Simulation summary

| Formula | Space group | measured | Method | Result |
|---|---|---|---|---|
| tetragonal ScFeIr$_6$ | P4/mmm | - | DFT-r2SCAN | maximum local magnetic moment 3.24 Bohr magnetons; magnetization 0.00 T; spin polarization ratio at the Fermi energy (absolute value) 0.0 %; energy by which FM order is favored over the best competing order -45.1 meV per magnetic atom |
| layered Li$_2$MnO$_3$ | - | ordered moment 2.29 μB (monoclinic layered honeycomb, single crystal, for Mn, 10 K, single-crystal neutron diffraction) | DFT-r2SCAN | maximum local magnetic moment 2.48 Bohr magnetons; magnetization 0.00 T; energy by which FM order is favored over the best competing order -1 meV per magnetic atom |
| Li3MnCuAs2 | P63mc | - | DFT-r2SCAN | maximum local magnetic moment 4.15 Bohr magnetons; magnetization 0.00 T; energy by which FM order is favored over the best competing order -129 meV per magnetic atom |
| hexagonal MnRhAs | P$\bar{6}$2m | ordered moment 3.55 μB (hexagonal Fe2P-type, for Mn, 6 K, neutron diffraction) | DFT-r2SCAN | maximum local magnetic moment 3.94 Bohr magnetons; magnetization 0.00 T; spin polarization ratio at the Fermi energy (absolute value) 0.0 %; energy by which FM order is favored over the best competing order -15 meV per magnetic atom |